Calculated properties

NaLi2CrF6 in R-3 by DSH → calculated energy band gap 11.86 eV
Zn2SnGeAs4 in Ama2 by HSE06 (remark: doubtful: it includes the strain energy of another functional's geometry) → E_f -0.21 eV per atom
Mn2CoSn3 in Cmmm by PET-OMat-S (machine-learned potential) → cell volume per atom 18.5 Å³ per atom
C6H13ClN2 in Cmc21 by r2SCAN+D4 → cell volume per atom 8.0 Å³ per atom; vs experiment: volume 8.63 Å³/atom (295 K, diffraction)